Calculated properties

formula; symmetry; case; functional; remark; result; measured
Bi2 O6 Sr1; P-31m, No. 162; Cu substituting for Bi (Cu_Bi), 1 in 6; HSE06; -; "calculated widest band gap in the vicinity of the Fermi level 2.197 eV; calculated HOMO-LUMO gap 2.197 eV"; undoped Bi2 O6 Sr1 (P-31m): optical gap = 2.0 eV (diffuse reflectance)
cinnabar (HgS); P3221; Pd substituting for Hg, 1 in 12; HSE06; -; "calculated widest band gap in the vicinity of the Fermi level 1.377 eV; calculated HOMO-LUMO gap 1.377 eV"; undoped HgS (P3221): band gap = 2.0 eV
PbBrI; R-3m; neutral Cu interstitial, 24-atom cell; vdW-DF-C09; -; "calculated widest band gap in the vicinity of the Fermi level 2.039 eV; calculated HOMO-LUMO gap 0.000 eV"; -
Al6 B1 Ga1 N8; F-43m, No. 216; -; LDA; -; "calculated widest band gap in the vicinity of the Fermi level 3.187 eV; calculated HOMO-LUMO gap 3.187 eV"; -
As2 B2 Ga1 N1; P3m1, No. 156; -; HSE06; -; "calculated widest band gap in the vicinity of the Fermi level 0.864 eV; calculated HOMO-LUMO gap 0.864 eV"; -
H2 Li1 N1; -; neutral Li vacancy (V_Li) in a sheet, 48-atom cell; HSEsol; doubtful: a hybrid seldom loses a moment, so this one has probably kept a false state from its start; "calculated widest band gap in the vicinity of the Fermi level 4.014 eV; calculated HOMO-LUMO gap 0.000 eV; net spin magnetic moment per cell 0.000 μB; largest atomic spin magnetic moment 0.000 μB"; -
ordered Sn0.0625Ge0.375Si0.5625; Pm, No. 6; -; HSEsol; -; "calculated widest band gap in the vicinity of the Fermi level 0.454 eV; calculated HOMO-LUMO gap 0.454 eV"; -
ordered PbZr0.5Ti0.5O3; R3m, No. 160; Au substituting for Pb (Au_Pb) (site 2 of 2), 1 in 8; DD-r²SCANH; doubtful; calculated widest band gap in the vicinity of the Fermi level 2.034 eV; -